Simulation summary

Formula & Space group & Case & Functional & Remark & Result & lab value \\
\hline
Mg4SeTe3 & R3m, #160 & - & r2SCAN & - & unit cell dimension a 4.478 angstrom; c-axis lattice parameter 43.97 angstrom; mass density 3.647 g/cc; average nearest-neighbor distance ⟨dNN⟩ 2.710 angstrom; smallest first-neighbour distance of tellurium 2.770 angstrom; d_max from Te to its first coordination shell 2.796 angstrom & - \\
Li7O6Ta & R3, #146 & - & r2SCAN & without LO-TO splitting & highest phonon wavenumber at q = 0 (without LO–TO splitting) 757 cm^-1 & - \\
Al2HgInZn2 & P4mm, #99 & - & PET-OMAD-S (machine-learned potential) & - & cell volume per atom 18.6 Å^3/atom & - \\
Pd2PtTa & P4/mmm, #123 & - & PBEsol & - & minimum optical phonon frequency ω_min at the Γ point (imaginary modes negative) 107.4 cm^-1 & - \\
MgO6TeZr & P312, #149 & (11-20) plane strained biaxially by +3% & HSE06 & - & cell volume per atom 12.5 Å^3/atom & - \\
LaNa2Te4Y & P2/m, #10 & - & LDA & - & formation energy from the elements -1.34 eV per atom & - \\
AlNiP & F-43m, #216 & - & MACE-MPA-0 (machine-learned potential) & - & compression modulus 134 GPa & - \\
MgRuSn & Pmmm, #47 & - & HSE06 & - & cell volume per atom 20.2 Å^3/atom & - \\
Br2CdCl2Cs2 & I4/mmm, #139 & - & PET-OMat-S+D3(BJ) (machine-learned potential) & - & compression modulus 18 GPa & - \\
Au2Ba2Sn & Immm, #71 & (100) plane strained biaxially by -3% & MACE-MPA-0 (machine-learned potential) & without LO-TO splitting & highest phonon wavenumber at q = 0 (without LO–TO splitting) 98 cm^-1 & - \\
Ca3Cu2Mg2P4 & P-3m1, #164 & - & PBEsol+SOC & doubtful: the gap is so narrow that the bands may be inverted & electron band mass 0.47 mₑ & - \\
La2PtSe & R-3m, #166 & - & r2SCAN & - & mass density 7.995 g/cc; average nearest-neighbor distance ⟨dNN⟩ 3.020 angstrom; unit cell dimension a 4.215 angstrom; c-axis lattice parameter 22.35 angstrom; ⟨dNN⟩ (Pt site, 6-fold coordination) 2.974 angstrom & - \\
FeNaS3 & R-3, #148 & biaxially strained by +2% in the (0001) plane, cell otherwise fixed & r2SCAN & - & strain energy 7.444 meV per atom; mean in-plane normal stress in the tension-positive convention 2.965 GPa & - \\
In3Al2P2Sb3 & R3m & on the lattice of Ga3Al2P2Sb3 & rMS-RPBEl & - & density of states within about 0.2 eV of the Fermi energy 0.101 states/eV per atom & - \\
scandium sesquiselenide & R-3c, #167 & - & optB86b-vdW & - & computed band gap Eg 1.05 eV & Sc2Se3 (Fddd): band gap = 2.13 eV \\
Al6NbZr & C2/m, #12 & - & r2SCAN & - & formation energy from the elements -0.49 eV per atom & - \\
InSSbSe2 & P3m1, #156 & applied [11-20]–[1-100] shear of +3% & r²SCAN+D3(BJ) & without LO-TO splitting & highest phonon wavenumber at q = 0 (without LO–TO splitting) 235 cm^-1 & - \\
Br6HgInNa & P312, #149 & - & r2SCAN & doubtful & hole effective mass (harmonic mean over directions) 1.446 mₑ & - \\
BaSr2Tl3S3Cl3 & Cm & - & r²SCAN+rVV10 & - & formation energy from the elements -1.87 eV per atom & - \\
BiS3Sb & P2_1/m, #11 & - & HSE06 & - & minimum optical phonon frequency ω_min at the Γ point (imaginary modes negative) -108.2 cm^-1 & - \\
CsK2InCl6 & R-3 & - & vdW-DF3-opt1 & - & cell volume per atom 32.9 Å^3/atom & - \\
CdF4Rb2 & I4/mmm, #139 & - & r2SCAN & - & ε(0) 10.6 & - \\
InN4Sc2Y & Pmmm, #47 & - & r2SCAN & - & electron band mass 0.34 mₑ & - \\
Ti5Mo3 & P4/mmm & - & r²SCAN+SOC & - & cell volume per atom 16.3 Å^3/atom & - \\
A15 IrV3 & Pm-3n, #223 & biaxially strained by +3.6% in the (111) plane, cell otherwise fixed & HSE06 & - & minimum optical phonon frequency ω_min at the Γ point (imaginary modes negative) 133.0 cm^-1 & - \\
barium triselenide & Cmcm, #63 & - & HSE06 & - & computed Eg^dir 1.068 eV & BaSe3 (P-421m): smallest direct gap = 1.7 eV (powder, optical absorption edge) \\
Ti2RuSi2 & C2/m & - & PBEsol+DMFT & - & largest long-lived d-shell local moment in the paramagnetic state 0.150 Bohr magnetons; largest equal-time local magnetic moment of any d shell 1.626 Bohr magnetons; quasiparticle mass renormalization 1.170 & - \\
Ge2LaMg & P4/mmm, #123 & - & HSE06 & - & computed band gap Eg 0.00 eV & - \\
AlCo4Ta & F-43m, #216 & - & r2SCAN & - & formation energy from the elements -0.09 eV per atom & - \\
GeSi2Sn & R3m, #160 & - & PET-MAD-S 1.6 (machine-learned potential) & - & cell volume per atom 24.1 Å^3/atom & - \\
BaCa2O5Si & P-42m, #111 & - & PBEsol & doubtful: the cell and its end members may not have kept one structure & energy relative to the composition-weighted average of Ba3SiO5 and Ca3SiO5 in their P-43m forms 63.62 meV per atom & - \\
C2Sc3 & P-3m1, #164 & at 10 GPa & MACE-MPA-0 (machine-learned potential) & doubtful: it relaxed to a cell whose proportions differ from the given one's by over 8% & cell volume per atom 14.4 Å^3/atom & - \\